Simulation summary

Crystal; Space group; System; experimental value; Functional; Remark; Result
tetragonal BeZn2Se3; I-4m2, tetragonal; -; -; TPSS; -; calculated energy gap 2.23 eV
trigonal YScGaN3; P3m1, trigonal; lattice parameters set to YScInN3 values; -; WC; -; orientationally averaged effective hole mass (harmonic average) 0.593 mₑ
rhombohedral GaBAs2; R-3m, rhombohedral; -; -; DFT-PBEsol; -; lowest q = 0 optical phonon frequency ν_opt (minus sign if imaginary) 58.96 1/cm
L12 Pd3Ti; -; -; -; WC; -; Fermi-surface average of v_F 2.531 10⁵ m/s
rhombohedral Ni3Sc2S2; R-3m, rhombohedral; -; -; MACE-MPA-0 (machine-learned potential); -; bulk modulus 87 GPa
hexagonal CdAuSn; P63/mmc, hexagonal; -; -; MACE-MPA-0 (machine-learned potential); -; atomic volume 22.5 Å^3/atom
TaNb2CN2; P3m1; -; -; DFT-PBEsol; without LO-TO splitting; maximum zone-center phonon frequency (no LO-TO splitting) 684 1/cm
tetragonal Cu2PdH2; I4/mmm, tetragonal; -; -; DFT-PBE; -; formation energy 0.04 eV atom⁻¹
tetragonal LaNi2P2; I4/mmm, tetragonal; -; volume 15.47 Å³/atom (diffraction); PET-OMAD-S (machine-learned potential); -; atomic volume 14.9 Å^3/atom
cubic PtCu2; Fd-3m, cubic; -; -; PET-OMAD-S (machine-learned potential); without LO-TO splitting; maximum zone-center phonon frequency (no LO-TO splitting) 394 1/cm
fcc Ir; Fm-3m; +1.5% biaxial strain in the (001) plane; -; DFT-PBE; -; "basal-plane ρλ 3.638 10⁻¹⁶ Ω m²; ρ_0λ along c 3.862 10⁻¹⁶ Ω m²"
smithsonite (ZnCO3); -; -; volume 9.39 Å³/atom (diffraction); DFT-PBE; -; atomic volume 9.8 Å^3/atom